Within rVV10, trigonal Hf1 Se9 Sn4 Te1 [P3m1] (remark: without LO-TO splitting) is found to have a highest Γ-point phonon frequency of 231 1/cm.

Within r2SCAN, cubic perovskite BaFeO<sub>3</sub> (pressurized to 3 GPa) is found to have a lattice parameter a of 3.916 Å, a volumetric mass density of 6.670 g cm⁻³, an average nearest-neighbor distance ⟨d<sub>NN</sub>⟩ of 2.120 Å, a shortest Ba–neighbor distance in the first coordination shell of 2.769 Å, a longest Ba bond length in the first coordination shell of 2.769 Å and a ΔV/V<sub>0</sub> of -1.786 %. Experimentally, BaFeO3 (cubic perovskite, Pm-3m) at ambient pressure has a = 3.97 Å (powder). Experimentally, BaFeO3 (perovskite type) at ambient pressure has a density of 6.303 g/cm³ (X-ray cell volume).